Simulation summary

ScNi$_{6}$Si$_{4}$ (P$\bar{6}$m2, No. 187)
functional: DFT (r2SCAN)
shear modulus: 79 GPa
Young's modulus: 207 GPa

tetragonal ZnB₂O₄ (I4̄, no. 82)
functional: hybrid DFT (HSE06)
volume: 8 Å³/atom

PrMo$_{6}$S$_{8}$ (R$\bar{3}$, No. 148)
functional: DFT (r2SCAN)
volume: 19 Å³/atom

cubic spinel nickel rhodite
functional: r2SCAN+U
overpotential of oxygen evolution: 1.10 V
free energy of the step from OH to O: 0.76 eV
free energy of adsorbed OH: 0.18 eV

Mg$_{4}$RuRh$_{6}$P$_{6}$ (Im$\bar{3}$m, No. 229)
functional: DFT-PBEsol
shear modulus: 94 GPa
Young's modulus: 240 GPa

NaAlGeTe$_{4}$ (I$\bar{4}$, No. 82)
functional: a fit to the RPA's screening (on r2SCAN's bands)
inverse range of the screening: 1.10 Å⁻¹

Ti$_{2}$BiAs (P6$_{3}$/mmc, No. 194)
functional: DFT (r2SCAN)
states at Fermi level: 0.39 per eV per atom

CeNi2Zn3 (P6/mmm)
functional: DFT (r2SCAN)
net magnetic moment: 0.0 μB/atom

Ca$_{2}$La$_{3}$Ge$_{3}$ (P6$_{3}$/mcm, No. 193)
functional: DFT-PBEsol
formation energy: -0.7 eV/atom

AgTaO3 (R-3c)
functional: hybrid DFT (HSE06)
volume: 12 Å³/atom
measured: AgTaO3 (R3c): volume 12.10 Å³/atom (diffraction)

GdYFeSc$_{3}$O$_{6}$(O$_{2}$)$_{3}$ (P1, No. 1)
functional: DFT (r2SCAN)
volume: 11 Å³/atom

BiScO$_{4}$ (P2/c, No. 13)
functional: hybrid DFT (HSE06)
calculated least direct gap: 2.65 eV